r2SCAN meta-GGA predicts that As12HgSi6Zn5 (space group I-4) (gap: own, wavelength: 800, thickness: 500) has a calculated absorption onset relative to the band gap of 0.16 eV, a calculated Kane energy at the minimum direct band gap of 5.29 eV, an optical constant n at 800 nm of 3.51 and a birefringence at 800 nm of 0.027.
an independent-particle absorption spectrum (r2SCAN+rVV10, shifted to HSE06's gap) gives AgGaTe2 (space group I-42d) a calculated absorption onset relative to the band gap of 0.17 eV, a birefringence at 589 nm of 0.008 and an optical constant n at 589 nm of 3.71. In experiments on it, the size of the birefringence is 0.017 (at 15000 nm) and the refractive index is 3.3 (chalcopyrite).
an independent-particle absorption spectrum (r2SCAN, shifted to HSE06's gap) predicts that GaO (space group Pbca) has a calculated absorption onset relative to the band gap of 0.02 eV, a birefringence at 589 nm of 0.180 and an optical constant n at 589 nm of 2.06.
an independent-particle absorption spectrum (r2SCAN, shifted to HSE06+D3's gap) predicts that GaSbTe4Zn4 (space group R3m) has a calculated absorption onset relative to the band gap of 0.03 eV.
an independent-particle absorption spectrum (r2SCAN, shifted to HSE06+D3's gap) predicts that InPTe4Zn4 (space group R3m) has a calculated absorption onset relative to the band gap of 0.16 eV.
an independent-particle absorption spectrum (r2SCAN, shifted to HSE06's gap) gives GaN a calculated absorption onset relative to the band gap of 0.02 eV, a birefringence at 589 nm of 0.028 and an optical constant n at 589 nm of 2.29. When it is measured, the refractive index is 2.33 (wurtzite, visible range).
an independent-particle absorption spectrum (r2SCAN, shifted to HSE06's gap) predicts that Ga4Se5Zn (space group P-3m1) has a calculated absorption onset relative to the band gap of 0.19 eV, a birefringence at 589 nm of 0.015 and an optical constant n at 589 nm of 2.89.
an independent-particle absorption spectrum (r2SCAN, shifted to HSE06's gap) gives CdCu2GeSe2Te2 (space group C2) a calculated absorption onset relative to the band gap of 0.08 eV, a birefringence at 589 nm of 0.547 and an optical constant n at 589 nm of 3.77.
an independent-particle absorption spectrum (r2SCAN+U, shifted to HSE06's gap) predicts that MnNb2O6 (space group P42/mnm) (gap: HSE06, wavelength: 193, thickness: 500) has a calculated absorption onset relative to the band gap of 0.22 eV, an optical constant n at 193 nm of 2.05 and a birefringence at 193 nm of 0.261.
an independent-particle absorption spectrum (r2SCAN, shifted to HSE06's gap) gives LaMgZnNbN4 (space group Cc) a calculated absorption onset relative to the band gap of 0.77 eV, a birefringence at 589 nm of 0.078 and an optical constant n at 589 nm of 2.66.
an independent-particle absorption spectrum (r2SCAN+rVV10, shifted to HSE06's gap) gives Mo6Se8Th (space group R-3) (gap: HSE06, wavelength: 1550, thickness: 500) a calculated absorption onset relative to the band gap of 0.20 eV, an optical constant n at 1550 nm of 4.10 and a birefringence at 1550 nm of 0.313.
an independent-particle absorption spectrum (r2SCAN, shifted to HSE06's gap) predicts that Cr2FO4 (space group C2/c) (gap: HSE06, wavelength: 193, thickness: 500) has a calculated absorption onset relative to the band gap of 0.21 eV, an optical constant n at 193 nm of 1.98 and a birefringence at 193 nm of 0.389.
an independent-particle absorption spectrum (r2SCAN, shifted to PBE0's gap) predicts that Br3F13Sr2 (space group P-1) (gap: own, wavelength: 589, thickness: 500) has a calculated absorption onset relative to the band gap of 0.27 eV, an optical constant n at 589 nm of 1.51 and a birefringence at 589 nm of 0.270.
r2SCAN+U gives AgCuO4Sr2 (space group C2/m) a calculated absorption onset relative to the band gap of 0.03 eV, a birefringence at 589 nm of 2.036 and an optical constant n at 589 nm of 1.54.
an independent-particle absorption spectrum (r2SCAN, shifted to G0W0's gap) predicts that LiCa5Mg9P9S (space group P3m1) (gap: G0W0, wavelength: 589, thickness: 500) has a calculated absorption onset relative to the band gap of 1.88 eV, an optical constant n at 589 nm of 2.62 and a birefringence at 589 nm of 0.043.
an independent-particle absorption spectrum (r2SCAN, shifted to HSE06's gap) gives O6SnTi2 (space group C2/c) (gap: HSE06, wavelength: 2000, thickness: 500) a calculated absorption onset relative to the band gap of 0.13 eV, an optical constant n at 2000 nm of 2.21 and a birefringence at 2000 nm of 0.072.